formula & symmetry & measured & functional & remark & formation energy [eV/atom] \\
\hline
Al$_{3}$Co$_{4}$Ge & Pmmm, no. 47 & - & r²SCAN+rVV10 & doubtful: it includes the strain energy of another functional's geometry & -0.42 \\
Al$_{2}$Co$_{3}$Si & P4/mmm, no. 123 & - & SevenNet-0 (machine-learned potential) & - & -0.63 \\
Cd$_{3}$HgS$_{3}$Te & R3m, no. 160 & - & SevenNet-l3i5 (machine-learned potential) & - & -0.48 \\
Ga$_{2}$Ta$_{3}$B$_{2}$ & Immm, no. 71 & - & vdW-DF-cx & - & -0.25 \\
HfSnSe2Te2 & C2/m & - & rVV10 & - & -0.58 \\
CuSrBaGe & R3m, no. 160 & - & GGA-PBEsol & - & -0.36 \\
ZnIrTaMg & F$\bar{4}$3m, no. 216 & - & optPBE-vdW & - & -0.35 \\
Cd$_{5}$S$_{2}$Se$_{3}$ & R$\bar{3}$m, no. 166 & - & HSE & - & -0.62 \\
In3ScAl2Sb6 & Pmm2 & - & LDA & doubtful: it includes the strain energy of another functional's geometry & -0.17 \\
MoK$_{2}$OF$_{5}$ & I4mm, no. 107 & - & r²SCAN+D3(BJ)-ATM & - & -2.88 \\
TiHf$_{2}$S$_{4}$Se$_{2}$ & P3m1, no. 156 & - & rVV10 & - & -1.47 \\
NbMo4Si & Amm2 & - & RPA@r²SCAN & - & -0.09 \\
Co$_{2}$Ni$_{2}$GeTi & P4mm, no. 99 & - & r²SCAN & doubtful: it relaxed to a cell whose proportions differ from the given one's by over 8% & -0.01 \\
cubic dilithium sulfide & - & formation enthalpy = -440 kJ/mol (298 K, thermochemical tables) & PET-OMAD-S (machine-learned potential) & - & -1.36 \\
AuLiF6 & R-3 & - & r²SCAN & - & -1.64 \\
Ta$_{2}$Se$_{5}$ & C2/c, no. 15 & - & r²SCAN+D3(BJ)-ATM & - & -0.66 \\
Hg$_{3}$MgS$_{2}$Te$_{2}$ & R3m, no. 160 & - & HSE & - & -0.41 \\
InPt$_{2}$Sr$_{2}$Si & P4mm, no. 99 & - & rev-vdW-DF2 & - & -0.65 \\
BaSr3SnGe3 & Pmm2 & - & r²SCAN+SOC & - & -0.72 \\
Zr4GeC2S & P-6m2 & - & rev-vdW-DF2 & - & -1.23 \\
GaInScY & F$\bar{4}$3m, no. 216 & - & rev-vdW-DF2 & doubtful: it includes the strain energy of another functional's geometry & -0.52 \\
HgCaBaF$_{6}$ & Imm2, no. 44 & - & GGA-PBEsol & - & -3.05 \\
NaK$_{3}$Cl$_{4}$ & Cmmm, no. 65 & - & r²SCAN+D4 & - & -2.21 \\
Ga$_{2}$InPAs$_{2}$ & I$\bar{4}$m2, no. 119 & - & HSE & - & -0.41 \\
Hg$_{4}$STe$_{3}$ & Amm2, no. 38 & - & PET-OMAD-S (machine-learned potential) & - & -0.13 \\
ZnRhZrMg & F$\bar{4}$3m, no. 216 & - & PET-OMat-S (machine-learned potential) & - & -0.47 \\
Ge$_{3}$C & P3m1, no. 156 & - & SCAN & doubtful: it includes the strain energy of another functional's geometry & 0.59 \\
Ta2Nb4Mo3W3 & I4/mmm & - & vdW-DF3-opt2 & - & -0.11 \\
Na2CN2 & C2/m & - & GGA-PBEsol & - & -0.48 \\
LiNiBa$_{2}$ & R3m, no. 160 & - & TPSS & doubtful: it includes the strain energy of another functional's geometry & 0.12 \\
PbSrNa$_{2}$Cl$_{6}$ & R3, no. 146 & - & optB86b-vdW & doubtful: it includes the strain energy of another functional's geometry & -2.00 \\
In$_{2}$Sc$_{3}$LuN$_{6}$ & P3m1, no. 156 & - & SOGGA & - & -1.29 \\